Calculated properties

Formula & Symmetry & Theory & Lattice parameter a [Å] & experiment \\
\hline
IrHo & Pm-3m & r2SCAN0 & 3.378 & a = 3.383 Å (CsCl type) \\
Pt3Er & Pm-3m & vdW-DF3-opt2 & 4.068 & a = 4.052 Å (X-ray powder diffraction) \\
full-Heusler Ni2HfSn & Fm-3m & MS2 & 6.176 & a = 6.24 Å (diffraction) \\
L21 InMnCu2 & - & HSE06 & 6.277 & a = 6.18 Å (L2_1) \\